Calculated properties

At the GGA-PBE level, NaBr (F-43m) shows a calculated smallest direct gap of 4.144 eV. In experiments on NaBr (Fm-3m), the band gap is 7.1 eV.

At the HSE06@PBE level, orthorhombic AlGa2N3 (Immm) (uniaxial strain ε = -3% along [100]) shows a calculated smallest direct gap of 2.796 eV. Experimentally, AlGa2N3 (alloy, P63mc) has a band gap of 4.09 eV (film, photoluminescence peak).

According to GGA-PBE, rhombohedral ordered LiTa0.5Nb0.5O3 (R3) (biaxial ε∥ = +2.25%, (0001) plane) has a calculated smallest direct gap of 3.490 eV.

At the GW (G0W0@PBE) level, Pb4S2SeTe (Pm) shows a calculated smallest direct gap of 0.764 eV.

At the PBE0@PBE level, orthorhombic Hf2YKSe6 (Amm2) shows a calculated smallest direct gap of 2.361 eV.

At the HSE06@PBE level, InGa2AlP4 (Cm) shows a calculated smallest direct gap of 2.215 eV.

At the GLLB-SC level, rhombohedral TiBaO3 (R3m) (biaxial ε∥ = -1.6%, (0001) plane) shows a calculated smallest direct gap of 4.806 eV. In experiments on unstrained TiBaO3 (tetragonal, P4mm), the smallest direct gap is 3.05 eV (single crystal, 298 K, from k^2 extrapolation, optical absorption edge).

At the GGA-PBEsol level, hexagonal AlN (P63/mmc) shows a calculated smallest direct gap of 4.835 eV. When AlN (F-43m) is measured, the smallest direct gap is 5.93 eV (film, spectroscopic ellipsometry).

According to vdW-DF-cx, trigonal SnZrHfS6 (P3m1) (+2.25% biaxial strain parallel to (0001), zero out-of-plane strain) has a calculated smallest direct gap of 1.307 eV.

At the GGA-PBEsol level, tetragonal Li2GeWO6 (P4/m) shows a calculated smallest direct gap of 2.289 eV.

At the HSE06 level, monoclinic GeHf2N4 (P21/m) shows a calculated smallest direct gap of 2.574 eV.

At the PBE0 level, tetragonal ordered Ba0.5Sr0.5TiO3 (P4/mmm) shows a calculated smallest direct gap of 4.093 eV. In experiments on Ba0.5Sr0.5TiO3 (alloy, Pm-3m), the smallest direct gap is 3.96 eV (film, optical transmittance).

At the HSE06@PBE level, rhombohedral ordered ZnS0.5Te0.5 (R3m) (+1.6% biaxial strain parallel to (0001), zero out-of-plane strain) shows a calculated smallest direct gap of 1.124 eV.

At the LDA level, rhombohedral ordered AgCl0.5Br0.5 (R-3m) (biaxial ε∥ = +3%, (0001) plane) shows a calculated smallest direct gap of 0.433 eV.

According to r²SCAN, orthorhombic Cd3SeTe2 (Imm2) (biaxial ε∥ = -0.75%, (010) plane) has a calculated smallest direct gap of 0.971 eV.

At the LDA level, trigonal ordered Mg0.5Zn0.5O (P-3m1) shows a calculated smallest direct gap of 1.839 eV. Experimentally, Mg0.5Zn0.5O (alloy, P63mc) has a band gap of 4.5 eV (film).